Q: What does HSE06+D3(BJ) give for Mg₃AlGaSe₆ (space group R3m) (-1.5% uniaxial strain along [1-100])?
A: The calculated smallest direct gap is 0.542 eV.

Q: What does PET-OMAD-S+D3(BJ) (machine-learned potential) give for Bi₈Te₉S₃ (space group Pm)?
A: The bulk elastic modulus is 30 GPa.

Task: estimate the PBEsol result for CeRuAsO (space group P4/nmm).
Answer: ρ_calc 8.472 g/cc, average nearest-neighbor distance 2.371 Å, lattice constant a 4.056 Å, unit-cell edge length c 7.912 Å and ⟨d⟩ from the Ce site to its 4 NNs 2.338 Å
Measurements on it find a = 4.096 Å.

Q: What does HSE06 give for LiMgInO₃ (space group Imm2)?
A: The calculated electronic band gap is 4.25 eV.

Task: estimate the HSE06 result for Fe₂CrCSn (space group P4/mmm) (+3% uniaxial strain along [001], other dimensions held).
Answer: net spin moment 1.96 Bohr magnetons per atom

Task: estimate the PBEsol result for AgTlSe2O8 (space group C2/m).
Answer: lowest zone-center optical phonon frequency (negative if imaginary) 40.96 1/cm

Q: What does r2SCAN give for La₂RuCu₃ (space group R-3m)?
A: The basal-plane resistivity due to electron-phonon scattering at 300 K is 96.54 micro-ohm cm, the phonon-induced electrical resistivity in the c direction at 300 K is 124.7 micro-ohm cm, the electron-phonon mass enhancement parameter λ is 1.769 and the electronic mean free path at T = 300 K is 1.969 nm.

Q: What does evGW0@r2SCAN give for Sn₂Si₃Ge₃ (space group Cm)?
A: The calculated electronic band gap is 0.74 eV.

Q: What does r2SCAN give for β-cristobalite SiO₂ (space group I-42d) (remark: without LO-TO splitting)?
A: The highest-frequency Γ mode without LO–TO splitting is 1130 1/cm.
In the lab, SiO2 (P42/mnm) shows a highest zone-centre phonon of 966.2 cm⁻¹ (Raman).

Task: estimate the HSE03 result for CuSeO₃ (space group P-1) (at 4 GPa) (remark: not the ground state).
Answer: calculated electronic band gap 2.82 eV
Experiment gives CuSeO3 (phase not stated) at ambient pressure a band gap of 3.9 eV.

Q: What does PBEsol give for LaTeO₃F (space group P-1)?
A: The formation energy is -2.47 eV per atom.

Q: What does PBEsol give for SrLaN₄ (space group C2)?
A: The bulk elastic modulus is 87 GPa.